Computed values

formula & space group & observed & theory & cell volume per atom [Å^3/atom] \\
\hline
monoclinic Cd1 I2 O6 & P2$_1$/c & Cd1 I2 O6 (P212121): volume = 15.86 Å³/atom (diffraction) & r2SCAN+D4 & 14.8 \\
tetragonal Be1 P1 Zr1 & P4/nmm & - & PBEsol & 13.8 \\